| formula | symmetry | system | method | theoretical energy band gap [eV] | measured |
|---|---|---|---|---|---|
| ordered BaZr0.5Ti0.5O3 | Fm-3m | under an applied pressure of 7.5 GPa | GW (G0W0 from PBE) | 3.82 | BaZr0.5Ti0.5O3 (alloy, Pm-3m) at ambient pressure: band gap 3.3 eV (diffuse reflectance) |
| ordered In0.5Al0.5P | P-4m2 | - | GW (G0W0 from PBE) | 2.25 | In0.5Al0.5P (alloy, F-43m): smallest direct gap 2.61 eV (film, 6e+17 carriers per cm³, p-type cladding layer in laser structure, photoreflectance) |
| Mg4CdZnO6 | P2/m | at 8 GPa | PBEsol+D3 | 2.67 | - |
| TaReS2Te2 | P3m1 | - | DFT (PBE) | 0.00 | - |